Simulation summary

* CoFeMn$_{2}$ [R3m], (11$\bar{2}$0) surface plane, 6.1 Å film: r2SCAN density of states within about 0.2 eV of the Fermi level 0.600 states/eV per atom, spin polarisation near the Fermi level -49.64 %, largest spin moment on one atom 4.157 μB
* Ca$_{8}$N$_{4}$Se [I$\bar{4}$m2], Se$_{\mathrm{i}}^{0}$ center, 26-atom cell, from the pure elements: r2SCAN+D3(BJ) (remark: doubtful: it includes the strain energy of another functional's geometry) formation energy -3.9 eV
* ScAuSi [P-6m2], (11-20) surface, 8.4 Å film: PBEsol surface energy 1.7 J/m²
* Ru$_{6}$TaHf$_{5}$ [Immm], Ru$_{\mathrm{Hf}}^{0}$ center (site 2 of 3), 24-atom cell: PBEsol density of states within about 0.4 eV of the Fermi level 0.536 states/eV per atom
* andalusite (Al$_{2}$SiO$_{5}$): r2SCAN formation energy -3.2 eV per atom; vs lab value: formation enthalpy = -2592 kJ/mol, or -3.358 eV/atom (298 K, NIST-JANAF thermochemical tables)
* MgSc6Ir5 [Immm]: r2SCAN volume 17 Å³ per atom
* Bi$_{3}$Hf$_{4}$Sb$_{5}$ [Fmm2]: HSE12s+SOC volume 25 Å³ per atom
* Cu$_{4}$TiHf$_{2}$Si$_{4}$ [Immm]: r2SCAN density of states within about 0.4 eV of the Fermi level 0.408 states/eV per atom, energy of mixing from Hf3Cu4Si4 and Ti3Cu4Si4 in the Immm structure 9.202 meV/atom
* bridgmanite (MgSiO3) [Pnma], Cr substituting for Mg, 1 in 8: TM net spin moment of the cell 4 μB, largest spin moment on one atom 3.638 μB
* Nb13Rh3 [Amm2], neutral Nb vacancy (site 7 of 7), 32-atom cell, Nb-rich: r2SCAN+D3(BJ)-ATM (remark: doubtful: it includes the strain energy of another functional's geometry) formation energy 3.0 eV
* Ag$_{4}$AuPd [C2/m], (100) surface plane, 8.5 Å film: AM05 density of states within about 0.2 eV of the Fermi level 0.298 states/eV per atom
* HfS2Se2Ta [No. 12], atomically thin sheet, 1 layer: rVV10 cleavage energy 0.4 J/m²